Calculated properties

MgCdHgTe3 (Cm, monoclinic), (0 1 0) face, 9.2 Å film / DFT-r2SCAN / ionization potential (IP) 5.61 eV
ceria (CeO2), (1 1 1) face, 12.5 Å film / DFT-r2SCAN / ionization potential (IP) 6.56 eV [experiment: CeO2 (Fm-3m): ionisation energy 7.7 eV (film, (111) face, photoelectron spectroscopy)]
RbNa2TaSe4 (I-42m), (100) surface, 15.1 Å film / BEEF-vdW / ionization potential (IP) 5.96 eV
Ga2Al2N3P (R3m), (11-20) surface, 4.9 Å film / HISS / ionization potential (IP) 5.60 eV
RhAsTe (P213), (001) surface, 12.3 Å film / HSEsol / ionization potential (IP) 5.18 eV
ordered Cd0.8Hg0.2Te (I-4m2, tetragonal), (1 0 0) face, 4.6 Å film / DFT-HSE06 / ionization potential (IP) 5.75 eV
RbAg2Cl3 (Immm, orthorhombic), (0 1 0) face, 8.2 Å film / DFT-r2SCAN / ionization potential (IP) 5.88 eV
InGa5Te3Se3 (Cm, monoclinic), 2D sheet, 1 layer / HSE06+D3 (remark: doubtful) / ionization potential (IP) 5.67 eV
corundum-type indium oxide, (11-20) face, 5.5 Å film / DFT-PBEsol / ionization potential (IP) 6.54 eV [experiment: In2O3 (Ia-3): ionisation energy 8.15 eV]
Ca2SnTe3 (P-3m1, trigonal), (11-20) face, 11.1 Å film / DFT-r2SCAN / ionization potential (IP) 4.20 eV
HfS2Br2, Te-for-S substitution (Te(S)) (site 2 of 2) in a sheet, 1 in 12 / sX-LDA / ionization potential (IP) 6.50 eV
KAuCl2 (C2/m), (100) surface, 8.1 Å film / WC / ionization potential (IP) 6.42 eV
InB3N4 (P3m1, trigonal), (11-20) face, 6.9 Å film / DFT-r2SCAN / ionization potential (IP) 5.02 eV
ordered Sn0.25Si0.75 (Imm2, orthorhombic), (0 1 0) face, 19.8 Å film, hydrogen-capped / DFT-PBEsol / ionization potential (IP) 4.23 eV
ordered Hg0.5Zn0.5S, slab cut parallel to the (11-20) plane, about 8 Å thick (on the ordered crystal's own axes) / DFT-r2SCAN / ionization potential (IP) 6.09 eV
zinc molybdate (P2/c, monoclinic), (1 1 0) face, 7.2 Å film / DFT-PBEsol / ionization potential (IP) 7.96 eV
RbZnI3 (C2/m, monoclinic), (0 0 1) face, 5.8 Å film / DFT-r2SCAN / ionization potential (IP) 6.24 eV
HfTeSe4, S-for-Se substitution (S(Se)) (next to 2 Hf and 1 Te) in a sheet, 1 in 24 / DFT-HSE06 / ionization potential (IP) 6.04 eV
Cd2ZnS2Te (Cm, monoclinic), (0 1 0) face, 4.1 Å film / DFT (LDA) / ionization potential (IP) 5.97 eV
In2ZrF6 (C2/m, monoclinic), (0 1 0) face, 3.9 Å film / DFT-HSE06 / ionization potential (IP) 7.55 eV
Y4Zr3O12 (R-3, rhombohedral), (10-11) face, 9.6 Å film / vdW-DF3-opt1 / ionization potential (IP) 5.58 eV
SiC (R3m), sheet, 3 layers / DFT (LDA) (remark: doubtful) / ionization potential (IP) 4.52 eV [experiment: SiC (cubic, F-43m): ionisation energy 7 eV (photoemission threshold)]
Gd2OS2 (P2_1/c, monoclinic), (1 1 0) face, 10.6 Å film / DFT-HSE06 / ionization potential (IP) 5.24 eV
Cd2OSe (Cmc2_1, orthorhombic), (1 1 0) face, 7.2 Å film / DFT-HSE06 (remark: doubtful: the cells may differ in a second way, such as a distortion that only some of them made, so their differences needn't come from the stated change) / ionization potential (IP) 6.44 eV
Rb2VCl3F (Immm, orthorhombic), (1 0 0) face, 10.5 Å film / BEEF-vdW (remark: not the ground state) / ionization potential (IP) 2.79 eV
NaHgSe (C2/m, monoclinic), (0 1 0) face, 8.0 Å film / HSE12 / ionization potential (IP) 5.56 eV
Ba2GeO2S2 (P2_1/m, monoclinic), (0 1 0) face, 6.1 Å film / N12 / ionization potential (IP) 5.14 eV
Pb2SeO4F2 (C2/c, monoclinic), (0 0 1) face, 8.3 Å film / r2SCAN+rVV10 / ionization potential (IP) 6.46 eV
Tl2HgSnTe4 (I-42m, tetragonal), (1 0 0) face, 16.8 Å film / WC / ionization potential (IP) 5.18 eV
Na2TiTeO6 (R-3), (11-20) surface, 10.8 Å film / DFT-PBEsol / ionization potential (IP) 6.74 eV
CuBiSF2 (Cmcm, orthorhombic), (1 1 0) face, 11.0 Å film / r2SCAN+SOC / ionization potential (IP) 5.76 eV
In5Ga3Te4Se4 (Cm), sheet, 2 layers / r2SCAN+D3(BJ) (remark: doubtful) / ionization potential (IP) 5.27 eV